First-principles data

## NiPdCoFe [P2/m], biaxial ε$_{∥}$ = +1%, (001) plane
AM05 results
electronic DOS in a window of about ±0.2 eV centered on the Fermi energy: 0.977 states/eV per atom
avg. Fermi velocity v$_{F}$: 3.056 10⁵ m/s
spin polarization P close to the Fermi level: -69.50 %
maximum site-projected spin moment: 2.831 μ_B

## In5N2Sb3 [Imm2]
DFT (PBEsol) results
electronic DOS in a window of about ±0.2 eV centered on the Fermi energy: 0.272 states/eV per atom

## Mo$_{3}$NbCN$_{3}$ [P3m1], +2.4% (0001) biaxial strain, out-of-plane dimension fixed
MN12-L results
electronic DOS in a window of about ±0.2 eV centered on the Fermi energy: 0.322 states/eV per atom

## Sn$_{2}$VS$_{2}$Se$_{4}$ [C2/m], with the lattice vectors of TaSn$_{2}$S$_{2}$Se$_{4}$
r²SCAN+rVV10 results
electronic DOS in a window of about ±0.2 eV centered on the Fermi energy: 0.454 states/eV per atom
spin polarization P close to the Fermi level: 74.93 %
maximum site-projected spin moment: 1.464 μ_B

## CoFeSi [P6$_{3}$/mmc]
r2SCAN meta-GGA results
electronic DOS in a window of about ±0.2 eV centered on the Fermi energy: 0.655 states/eV per atom
spin polarization P close to the Fermi level: -44.30 %
maximum site-projected spin moment: 2.657 μ_B

## Ag3Cu2NiIn2 [R3m], at 10 GPa
r2SCAN meta-GGA results
electronic DOS in a window of about ±0.2 eV centered on the Fermi energy: 0.271 states/eV per atom

## PdGeSe4 [P2/m], +3% biaxial strain in the (100) plane, other dimensions held
r²SCAN-L results
electronic DOS in a window of about ±0.2 eV centered on the Fermi energy: 0.158 states/eV per atom

## Cu$_{6}$CaGe$_{2}$ [P4/mmm]
WC results
electronic DOS in a window of about ±0.2 eV centered on the Fermi energy: 0.291 states/eV per atom

## Ti3Mo2Ru5 [P4/mmm]
r2SCAN meta-GGA results
electronic DOS in a window of about ±0.2 eV centered on the Fermi energy: 0.667 states/eV per atom

## Pb2H3Br [P-3m1]
revTPSS results
electronic DOS in a window of about ±0.2 eV centered on the Fermi energy: 0.015 states/eV per atom

## Sc5Sb [Cmmm]
r2SCAN meta-GGA results
electronic DOS in a window of about ±0.2 eV centered on the Fermi energy: 1.519 states/eV per atom

## Mo2IrCo5 [Amm2], +2.25% shear strain between [010] and [100]
MS-PBEl results
electronic DOS in a window of about ±0.2 eV centered on the Fermi energy: 0.587 states/eV per atom
spin polarization P close to the Fermi level: 19.74 %
maximum site-projected spin moment: 1.073 μ_B
strain energy: 2.126 meV per atom
shear stress τ: 2.566 GPa

## RhV$_{7}$ [Im$\bar{3}$m]
DFT-LDA results
electronic DOS in a window of about ±0.2 eV centered on the Fermi energy: 1.229 states/eV per atom
G$_{VRH}$: 48.82 GPa
Young's modulus (Voigt–Reuss–Hill average): 136.7 GPa
elastic constant C$_{11}$: 365.2 GPa
elastic constant C$_{12}$: 157.7 GPa
elastic constant C$_{44}$: 27.88 GPa

## L21 AlNi$_{2}$V
MS2 results
electronic DOS in a window of about ±0.2 eV centered on the Fermi energy: 0.764 states/eV per atom
avg. Fermi velocity v$_{F}$: 2.785 10⁵ m/s

## CaMnO2 [P4/mmm]
DFT (PBEsol) results
remark: not the ground state
electronic DOS in a window of about ±0.2 eV centered on the Fermi energy: 0.292 states/eV per atom
avg. Fermi velocity v$_{F}$: 2.669 10⁵ m/s
spin polarization P close to the Fermi level: -61.87 %
maximum site-projected spin moment: 3.026 μ_B

## Cu$_{7}$Co [P$\bar{6}$m2]
r2SCAN meta-GGA results
electronic DOS in a window of about ±0.2 eV centered on the Fermi energy: 0.400 states/eV per atom
spin polarization P close to the Fermi level: -17.96 %
maximum site-projected spin moment: 1.753 μ_B

## AlB$_{2}$ [P6/mmm], under uniaxial strain of +1% in the [11$\bar{2}$0] direction
WC results
electronic DOS in a window of about ±0.2 eV centered on the Fermi energy: 0.124 states/eV per atom

## Al$_{5}$Ir [P4/mmm]
DFT (PBEsol) results
electronic DOS in a window of about ±0.2 eV centered on the Fermi energy: 0.333 states/eV per atom

## Pt$_{4}$RhFe [Amm2], with the lattice vectors of FeRhNi$_{4}$
SCAN results
electronic DOS in a window of about ±0.2 eV centered on the Fermi energy: 0.859 states/eV per atom
spin polarization P close to the Fermi level: 28.60 %
maximum site-projected spin moment: 3.029 μ_B

## Fe$_{3}$MnP$_{4}$ [Pmm2]
mBEEF results
electronic DOS in a window of about ±0.2 eV centered on the Fermi energy: 0.664 states/eV per atom

## CuCo$_{5}$MoTa [P4/mmm]
r²SCAN+rVV10 results
electronic DOS in a window of about ±0.2 eV centered on the Fermi energy: 0.314 states/eV per atom
spin polarization P close to the Fermi level: -13.67 %
maximum site-projected spin moment: 0.943 μ_B

## ordered LaAu$_{2}$ZnAl$_{0.5}$Ga$_{0.5}$ [C222], [100]–[010] shear strain: +5.4%
r²SCAN+SOC results
remark: doubtful: the k-mesh, or the interpolation on it, may be too coarse
electronic DOS in a window of about ±0.2 eV centered on the Fermi energy: 0.598 states/eV per atom

## NiZrHf$_{2}$Si$_{4}$ [Pmm2]
r2SCAN meta-GGA results
electronic DOS in a window of about ±0.2 eV centered on the Fermi energy: 0.337 states/eV per atom

## SnNbZrS$_{6}$ [P3m1]
r²SCAN+rVV10 results
electronic DOS in a window of about ±0.2 eV centered on the Fermi energy: 0.288 states/eV per atom

## FeNaF$_{3}$ [Cmcm]
DFT-LDA results
electronic DOS in a window of about ±0.2 eV centered on the Fermi energy: 0.721 states/eV per atom
spin polarization P close to the Fermi level: -100 %
maximum site-projected spin moment: 3.593 μ_B
lab value: FeNaF3 (Pnma): ordered moment 4.246 μB (for Fe, 2 K, neutron powder diffraction)

## Cu$_{3}$Cr [Pm$\bar{3}$m]
BLYP results
remark: not the ground state
electronic DOS in a window of about ±0.2 eV centered on the Fermi energy: 0.534 states/eV per atom
avg. Fermi velocity v$_{F}$: 4.546 10⁵ m/s
spin polarization P close to the Fermi level: -6.34 %
maximum site-projected spin moment: 3.485 μ_B

## TiPt2Al4 [R-3m], +1.5% biaxial strain in the (11-20) plane, other dimensions held
DFT (PBEsol) results
electronic DOS in a window of about ±0.2 eV centered on the Fermi energy: 0.577 states/eV per atom
spin polarization P close to the Fermi level: 54.56 %
maximum site-projected spin moment: 0.500 μ_B
strain energy: 7.159 meV per atom
average in-plane normal stress (+ tensile, − compressive): 4.860 GPa

## MnV2B4 [Immm]
DFT-LDA results
electronic DOS in a window of about ±0.2 eV centered on the Fermi energy: 0.423 states/eV per atom
spin polarization P close to the Fermi level: 4.13 %
maximum site-projected spin moment: 1.311 μ_B
E$_{MCA}$ (positive: easy axis, negative: easy plane): 0.009 meV per atom
MCA energy density (+ easy axis, − easy plane): 0.180 MJ/m³
orbital part of the moment on the most strongly magnetic element: -0.015 μ_B

## zinc-blende NbN, under an applied pressure of 1.5 GPa
DFT (PBEsol) results
electronic DOS in a window of about ±0.2 eV centered on the Fermi energy: 0.671 states/eV per atom
avg. Fermi velocity v$_{F}$: 3.908 10⁵ m/s
enthalpy relative to the P63/mmc phase: 335.3 meV per atom

## AuMgSb [F$\bar{4}$3m], biaxial ε$_{∥}$ = +1%, (001) plane
WC results
electronic DOS in a window of about ±0.2 eV centered on the Fermi energy: 0.186 states/eV per atom
avg. Fermi velocity v$_{F}$: 7.063 10⁵ m/s

## MgBaSi [P6$_{3}$/mmc]
HSE06 hybrid DFT results
electronic DOS in a window of about ±0.2 eV centered on the Fermi energy: 0.025 states/eV per atom

## MoV$_{2}$Si [Ama2]
DFT (PBEsol) results
electronic DOS in a window of about ±0.2 eV centered on the Fermi energy: 0.758 states/eV per atom